Computed values

Q: What does r2SCAN meta-GGA give for cubic Laves phase NdIr$_{2}$?
A: The atomic volume is 18.4 Å3/atom.
In the lab, NdIr2 (Fd-3m) shows a volume of 18.33 Å³/atom (diffraction).

Q: What does rMS-RPBEl give for Ti4NiCu3 (space group P4mm)?
A: The atomic volume is 14.0 Å3/atom.

Q: What does r2SCAN+SOC give for ordered TaGe$_{0.75}$Sn$_{0.25}$ (space group Pm)?
A: The atomic volume is 19.0 Å3/atom.

Q: What does DFT (PBEsol) give for C40 TiSi2 (space group P6222)?
A: The atomic volume is 13.8 Å3/atom.
Experimentally, TiSi2 (Fddd) has a volume of 14.14 Å³/atom (diffraction).

Q: What does DFT (PBEsol) give for Zn$_{3}$In$_{3}$AsP$_{2}$Te$_{3}$ (space group Cm)?
A: The atomic volume is 27.1 Å3/atom.

Q: What does DFT (PBEsol) give for ErAuCu$_{4}$ (space group F-43m) (-1.2% biaxial strain in the (001) plane)?
A: The atomic volume is 14.2 Å3/atom.

Task: estimate the HSE06 hybrid DFT result for OsIr$_{3}$ (space group Cmmm).
Answer: atomic volume 13.9 Å3/atom

Task: estimate the r2SCAN+SOC result for Cu$_{2}$ZnPbS$_{2}$Se$_{2}$ (space group Fmm2).
Answer: atomic volume 22.2 Å3/atom

Task: estimate the DFT (PBEsol) result for Cs4RbAgO2Te (space group P4/mmm).
Answer: atomic volume 36.7 Å3/atom

Q: What does r2SCAN meta-GGA give for La2ZnPtO6 (space group R-3)?
A: The atomic volume is 12.5 Å3/atom.

Q: What does SevenNet-l3i5 (machine-learned potential) give for NbV$_{3}$Au$_{2}$ (space group P-1)?
A: The atomic volume is 15.8 Å3/atom.

Task: estimate the MS-B86bl result for YScSn$_{2}$ (space group Amm2).
Answer: atomic volume 25.8 Å3/atom

Task: estimate the r2SCAN+SOC result for Nb$_{2}$W$_{4}$Mo$_{3}$ (space group P-3m1).
Answer: atomic volume 16.2 Å3/atom

Q: What does MACE-MPA-0 (machine-learned potential) give for ordered CsCuTe$_{0.5}$Se$_{0.5}$ (space group Pm)?
A: The atomic volume is 40.7 Å3/atom.

Task: estimate the r2SCAN meta-GGA result for sodium carbonate (space group P6$_{3}$/mcm).
Answer: atomic volume 10.7 Å3/atom
As measured, Na2CO3 (C2/m) has a volume of 11.52 Å³/atom (diffraction).

Q: What does HSE06 hybrid DFT give for TiZrZn2 (space group Fm-3m)?
A: The atomic volume is 17.0 Å3/atom.

Q: What does PET-OMAD-S (machine-learned potential) give for zircon-type hafnium silicate?
A: The atomic volume is 10.7 Å3/atom.
When it is measured, the volume is 10.73 Å³/atom (diffraction).

Q: What does DFT-LDA give for CsCuSe (space group Cmcm) (+2.4% uniaxial strain along [100])?
A: The atomic volume is 34.0 Å3/atom.

Q: What does DFT (PBEsol) give for MnNiIrPt (space group Pmmm)?
A: The atomic volume is 12.9 Å3/atom.

Q: What does optB86b-vdW give for HfZrS3Te (space group P3m1) (-0.75% biaxial strain in the (0001) plane)?
A: The atomic volume is 23.7 Å3/atom.

Q: What does DFT (PBEsol) give for Sc2InAlC (space group P4/mmm)?
A: The atomic volume is 16.6 Å3/atom.

Q: What does r2SCAN+SOC give for AuCuF$_{6}$ (space group R-3)?
A: The atomic volume is 14.1 Å3/atom.

Task: estimate the PET-OMat-S (machine-learned potential) result for tungsten monoboride (space group P2$_{1}$/m).
Answer: atomic volume 10.5 Å3/atom
Experimentally, WB (I41/amd) has a volume of 10.27 Å³/atom (diffraction).

Q: What does PET-OMat-S (machine-learned potential) give for strontium hafnate (space group Imma)?
A: The atomic volume is 13.9 Å3/atom.